Calculations on a two-dimensional (2D) nanosheet of InSe with PET-OMat-S (machine-learned potential) yield a lowest optical phonon at the zone centre (negative if imaginary) of 31.07 cm⁻¹.
Calculations on B1 ScP with PW91 yield a density of states at the Fermi level of 0.126 states/eV per atom.
With PET-OMat-S (machine-learned potential), we obtain for MnCoPt3Ni3 (space group P-4m2, #115) a shear modulus (Hill average) of 82.56 GPa, a Young's modulus (Hill average) of 213.8 GPa, an elastic constant C11 of 238.1 GPa, an elastic constant C12 of 150.9 GPa, an elastic constant C13 of 133.9 GPa and an elastic constant C33 of 250.6 GPa.
Calculations on CsRbGa6 (space group Cm, #8) with DFT (PBEsol) yield a lattice constant a of 16.33 Å, a lattice constant b of 6.337 Å, a lattice constant c of 12.68 Å, a density of 5.247 g/cm³, a mean distance to the nearest neighbour of 2.816 Å and a β of the conventional cell of 112.8 °.
With DFT (PBE), we obtain for Mn4As2P (space group Cmcm, #63) a lattice constant a of 3.259 Å, a lattice constant b of 13.32 Å and a lattice constant c of 17.48 Å.
With rSCAN, we obtain for AgNaCl2 (space group R-3m, #166) (remark: doubtful: it includes the strain energy of another functional's geometry) a formation energy of -1.34 eV per atom.
With PET-OMAD-S (machine-learned potential), we obtain for Ta2NbRu3 (space group P4/mmm, #123) ((001) in-plane biaxial strain of -1%) an energy relative to the unstrained cell of 1.728 meV/atom and a mean in-plane stress, positive in tension of -1.894 GPa.
With MS2, we obtain for WReSe4 (space group P-6m2, #187) a net magnetic moment of 0.02 μB per atom.
With DFT (PBEsol), we obtain for Y2ScAlO6 (space group P4/mmm, #123) a mean electron effective mass of 0.48 electron masses.
Calculations on Ga2NP (space group P3m1, #156) (ε_biax = -3.6% in the (0001) plane, all other strains zero) with PET-OMAD-S (machine-learned potential) yield an energy relative to the unstrained cell of 32.34 meV/atom and a mean in-plane stress, positive in tension of -10.04 GPa.
With PBE0@PBE, we obtain for a two-dimensional (2D) nanosheet of WTe2 (strained +0.8% along both in-plane axes) an ionization potential of 5.26 eV.
With PET-OMAD-S (machine-learned potential), we obtain for a two-dimensional (2D) nanosheet of WS2 (strained -1.5% along both in-plane axes) a lowest optical phonon at the zone centre (negative if imaginary) of 280.6 cm⁻¹.
Calculations on BaNi2GeAs (space group C2/m, #12) (uniaxial strain ∥ [010]: -2%) with DFT (PBEsol) yield a lattice constant a of 12.34 Å, a lattice constant b of 4.065 Å, a lattice constant c of 8.284 Å, a density of 6.866 g/cm³, a mean distance to the nearest neighbour of 2.531 Å and a shortest distance from Ba to its first shell of neighbours of 3.362 Å.
With DFT (PBEsol), we obtain for Ti2PbC (space group P6_3/mmc, #194) ((0001) in-plane biaxial strain of +0.75%) a calculated band gap of 0.00 eV.
Calculations on alpha2-Ti3Ga (uniaxial strain ∥ [11-20]: -1.5%) with r2SCAN meta-GGA yield a volume of 16.1 Å³ per atom. In experiments on unstrained Ti3Ga (P63/mmc), the volume is 16.54 Å³/atom (diffraction).
Calculations on Co2IrPd2Si5 (space group P4mm, #99) (6 GPa) with DFT (PBEsol) yield a lattice constant a of 2.821 Å, a lattice constant c of 15.06 Å, a density of 9.191 g/cm³, a mean distance to the nearest neighbour of 2.449 Å, a shortest distance from Pd to its first shell of neighbours of 2.578 Å and a longest distance from Pd to its first shell of neighbours of 3.046 Å.
Calculations on Tl3Cl2Br (space group P-6m2, #187) with DFT (PBE) yield a mean electron effective mass of 0.30 electron masses.
With DFT (PBEsol), we obtain for HfGeO4 (space group P-4m2, #115) (remark: doubtful) a hole mass (harmonic mean over directions) of 1.549 m_e.
Calculations on HfZr3O8 (space group Amm2, #38) ((001) in-plane biaxial strain of +0.75%) with DFT (PBE) yield a volume of 11.6 Å³ per atom.
With r2SCAN meta-GGA, we obtain for Na2BaV4O12 (space group P4/mmm, #123) a largest spin moment on one atom of 0.000 μB.
With r2SCAN meta-GGA, we obtain for NdPd2Si2 (space group I4/mmm, #139) ((001) in-plane biaxial strain of +1.6%) a net magnetic moment of 0.66 μB per atom.
Calculations on BiAsS2 (space group P3m1) with vdW-DF-cx yield a formation energy of -0.26 eV per atom.
With DFT-LDA, we obtain for α-Zr (space group P63/mmc) a density of states within about 0.2 eV of the Fermi level of 1.134 states/eV per atom.
With r2SCAN meta-GGA, we obtain for BaCu2S2 (space group I4/mmm) a lattice constant a of 3.888 Å, a lattice constant c of 12.64 Å, a density of 5.709 g/cm³ and a mean distance to the nearest neighbour of 2.566 Å. Experimentally, it has a = 3.91 Å.